Calculated properties

compound & space group & system & functional & result & experiment \\
\hline
TiCr2O8 & P-3m1 & - & r2SCAN+U+rVV10 & magnetization M 0.00 μB/atom & - \\
Sc7HfV7O32C & Cm & - & r2SCAN & compression modulus 165 GPa & - \\
AlIn2P3 & Cmc2_1 & - & HSE06 & mean atomic volume 23.8 Å^3/atom & - \\
BiAg2BrF4 & C2/m & - & HSE06 & magnetization M 0.00 μB/atom & - \\
westerveldite (FeAs) & - & - & r2SCAN & site magnetic moment (max.) 2.02 μB; magnetisation μ_0M 0.00 T; unsigned degree of spin polarisation at E_F 0.00 %; FM stabilisation energy against the most favourable competing order -148 meV per magnetic atom & ordered moment = 0.5 μB (orthorhombic MnP-type, powder, for Fe, 12 K, neutron diffraction) \\
BiCdO2Cl & P4mm & - & HSE06 & calculated direct band gap 3.97 eV & - \\
Mn9Cu2Al5 & P4/mmm & - & r2SCAN & mean atomic volume 13.6 Å^3/atom & - \\
Mn2Ir3Ga2 & Immm & (001) surface, slab: large & RPBE & H adsorption energy (RPBE) 0.03 eV & - \\
MoCd31Te24Se8 & Cmm2 & - & r2SCAN+rVV10 & ΔE_f -0.51 eV atom⁻¹ & - \\
Co4Zr3Si4 & Immm & - & LDA & mean formation energy of a set of vacancies 2.25 eV & - \\
Sc2ThBaGe2N & P4/nmm & - & r2SCAN & shear modulus 45 GPa; modulus of elasticity 107 GPa & - \\
Be2ZnRb2Te4 & Ibam & - & r2SCAN+rVV10 & mean atomic volume 29.9 Å^3/atom & - \\